According to PET-OMAD-S (machine-learned potential), SnPbBa2O6 (P4/mmm) (-0.5% uniaxial strain along [110]) has an E_strained − E_unstrained of 0.253 meV atom⁻¹ and an axial stress under uniaxial loading (tensile positive) of -1.103 GPa. Experiment gives unstrained InCuO2 (R-3m) a volume of 13.60 Å³/atom (diffraction). At the MACE-MPA-0 (machine-learned potential) level, InCuO2 (P3m1) (-1.5% biaxial strain in the (0001) plane) shows a mean atomic volume of 14.3 A^3/atom. According to SevenNet-l3i5 (machine-learned potential), Zr3SiO8 (Amm2) has an E_form of -2.95 eV atom⁻¹. At the DFT (PBE) level, TlCuBa2O5 (P4/mmm) (+1% biaxial strain in the (001) plane) shows a computed bandgap energy of 0.00 eV.